First-principles data

alpha-BiFeO3 by DFT-PBEsol (remark: not the ground state) => net magnetic moment μ 0.64 μ_B/atom; vs experiment: BiFeO3 (perovskite): saturation moment per atom = 0.01 μB (in a saturating field, 5 K, weak ferromagnetism of canted antiferromagnet, epitaxial film, SQUID magnetometry)
Zn3InAlO6 (zinc indium aluminum oxide) (space group R3m) by DFT-r2SCAN => lattice parameter a 3.249 Å, c 41.28 Å, density 5.729 g/cm³, average distance from each atom to its closest neighbor 1.950 Å
Co5Ni3Ge4 (cobalt nickel germanide) (space group Pmm2) by AM05 (remark: doubtful: it includes the strain energy of another functional's geometry) => formation energy -0.26 eV/atom
BiSbSe3, isolated sheet by optB86b-vdW => EA 5.25 eV
L12 TiZn3, keeping the TiPd3 lattice by DFT-PBEsol => bulk modulus K 111 GPa
ordered CdS0.75Se0.25 (space group P3m1), at a pressure of 2 GPa by DFT-PBE (remark: doubtful) => mean electronic dielectric constant ε_∞ 6.417
Sn2Ge2Se5S3, isolated sheet, -1.2% equibiaxial in-plane strain by DFT-PBEsol => average distance from each atom to its closest neighbor 2.498 Å, distance between the outermost atomic planes 3.144 Å, d_min(S–first shell) 2.416 Å, d_max from S to its first coordination shell 2.563 Å
InGa5P5As (space group P3m1) by GFN1-xTB (tight binding) => V/N 23.1 A^3/atom
vacancy-ordered double perovskite Cs2TeCl6 (space group Fm-3m) by GW (G0W0 from PBEsol) => calculated direct gap E_g,dir 4.414 eV
GaBPSb (space group Pmm2) by DFT-PBE (remark: without LO-TO splitting) => highest-frequency Γ mode without LO–TO splitting 687 cm⁻¹
ordered MoS0.5Se1.5 (space group P3m1) by DFT (LDA) => V/N 19.0 A^3/atom
rock-salt BaO (space group Fm-3m) by DFT-HSE06 => calculated band gap E_g 3.41 eV; vs experiment: band gap = 4.0 eV (rocksalt)
BiSb3Se4Te2, sheet, +0.8% biaxial strain in its plane by r2SCAN+rVV10 => ionization potential (IP) 5.87 eV
Pt5InP (platinum indium phosphide) (space group P4/mmm) by DFT-PBE => V/N 16.1 A^3/atom
ordered Sc0.25Al0.75N (space group P-43m) by revPBE => calculated direct gap E_g,dir 3.669 eV
InGa5P3As3 (space group Pm), -4.5% uniaxial strain parallel to [100] by DFT-PBEsol => calculated direct gap E_g,dir 0.638 eV
Ca2NdFe3O7 (calcium neodymium iron oxide) (space group Pmm2) by PBE+U => formation energy -2.38 eV/atom
Pt3Ge (space group Pm-3m), on the lattice of Pt3Sn by DFT-PBEsol => DOS within ~0.2 eV of E_F 0.414 states/eV per atom, ⟨v_F⟩ 2.987 10⁵ m/s, shear modulus (VRH average) 36.71 GPa, modulus of elasticity (Hill average) 102.4 GPa, c11 205.5 GPa, c12 139.6 GPa
K2NaCl3 (space group I4/mmm), -2% biaxial strain in the (001) plane by DFT-PBE => V/N 28.4 A^3/atom
MoTe2, sheet by DFT-PBEsol => WF 4.55 eV
fcc Cu by PET-OMat-S (machine-learned potential) => shear modulus (VRH average) 48.92 GPa, modulus of elasticity (Hill average) 131.9 GPa, c11 177.8 GPa, c12 128.9 GPa, c44 77.51 GPa, Poisson's ratio (Voigt–Reuss–Hill average) 0.349; vs experiment: shear modulus = 48.3 GPa (fcc), Young's modulus = 125 GPa (fcc, 298 K), C11 = 168.4 GPa (fcc), C12 = 121 GPa (single crystal, 300 K), C44 = 75.1 GPa (A1, single crystal, 298 K, adiabatic), Poisson's ratio = 0.34 (isotropic)
SnPbS4 (tin lead sulfide) (space group P3m1) by GW (G0W0 from PBE) => calculated direct gap E_g,dir 1.103 eV
Fe5CoNi4 intermetallic (space group C2/m) by EAM (force field) => V/N 11.3 A^3/atom
cubic BaFeO3 by MS2 => net magnetic moment μ 0.71 μ_B/atom; vs experiment: saturation moment per atom = 0.7 μB (cubic perovskite, powder, in a saturating field, magnetisation)
InAl5As6 (indium aluminum arsenide) (space group Pmm2) by DFT-r2SCAN => reciprocal of the direction-averaged inverse hole effective mass 0.392 m_e, shear modulus (VRH average) 41.86 GPa, modulus of elasticity (Hill average) 105.4 GPa, Poisson's ratio (Voigt–Reuss–Hill average) 0.258, empirical-model Hv 6.322 GPa
CuInF4 (space group Cmmm), +3.6% shear strain between [010] and [100] by PBE+U => max. atomic spin moment m_s 0.131 Bohr magnetons
ordered Mg0.5Zn0.5O (space group Pmn2_1) by DFT-PBEsol => formation energy -2.10 eV/atom
GeCS4 (space group I-4) by DFT-r2SCAN => formation energy 0.06 eV/atom
MgCd2ZnS4 (space group P3m1), +1.5% biaxial strain in the (0001) plane by GW (G0W0 from PBE) => calculated direct gap E_g,dir 2.632 eV
In4TeSe2S (space group R3m) by DFT (LDA) => V/N 28.8 A^3/atom
MnPtNi2 intermetallic (space group Pmmm) by WC (remark: not the ground state) => DOS within ~0.2 eV of E_F 1.422 states/eV per atom, ⟨v_F⟩ 2.144 10⁵ m/s, electron spin polarization in an energy window around E_F 19.65 %, max. atomic spin moment m_s 3.097 Bohr magnetons
CaCdAsI (space group Pmm2) by DFT-PBEsol => calculated band gap E_g 1.03 eV